{"formula": "Nb3Mo3Te8", "sg": "R3", "xc": "r2SCAN+rVV10", "calculated bandgap energy [eV]": 0.0}
{"formula": "Sn3In8Zn4MoP15O", "sg": "Pm", "xc": "HSE06", "calculated bandgap energy [eV]": 0.1}
{"formula": "Sn15AcLaBa15O48", "sg": "P1", "case": "non-spin-polarized", "xc": "B3LYP", "calculated bandgap energy [eV]": 3.0}
{"formula": "CdZnBe2Te4", "sg": "I-4", "xc": "r²SCAN", "calculated bandgap energy [eV]": 2.4}
{"formula": "Sb2Te2S", "sg": "R-3m", "xc": "HSE06+D3", "calculated bandgap energy [eV]": 0.1}
{"formula": "Ta3HgSrTl3O14", "sg": "R-3m", "xc": "r2SCAN+rVV10", "calculated bandgap energy [eV]": 1.1}
{"formula": "Mg4Se3S", "sg": "Pm-3m", "xc": "HSE06", "calculated bandgap energy [eV]": 2.8}
{"formula": "LiSbO3", "sg": "R3c", "xc": "HSE06", "calculated bandgap energy [eV]": 3.8}
{"formula": "CdLiNaGeS4", "sg": "Pc", "xc": "HSE06+D3", "calculated bandgap energy [eV]": 3.4}
{"formula": "Al2MnO5", "sg": "Cmcm", "xc": "HSE06", "calculated bandgap energy [eV]": 2.7}
{"formula": "Cu3AsO4", "sg": "Cm", "case": "non-spin-polarized", "xc": "HSE06+D3", "calculated bandgap energy [eV]": 1.0}
{"formula": "Li2WO4·H2O", "sg": "Pna21", "xc": "HSE06", "calculated bandgap energy [eV]": 6.6}
{"formula": "α′-gallium(III) sulfide", "sg": "Cc", "measured": "band gap 2.8 eV", "xc": "DD-RSH-CAM with spin-orbit coupling", "calculated bandgap energy [eV]": 3.6}
{"formula": "triclinic CuWO4", "sg": "P-1", "measured": "band gap 2.3 eV (triclinic, wolframite-related, 300 K, optical absorption)", "xc": "HSE06", "calculated bandgap energy [eV]": 3.5}
{"formula": "Ac2Mo3S12", "sg": "C2/c", "xc": "HSE06", "calculated bandgap energy [eV]": 1.5}
{"formula": "cesium tetraiodoaluminate", "sg": "Pnma", "xc": "HSE06", "calculated bandgap energy [eV]": 4.2}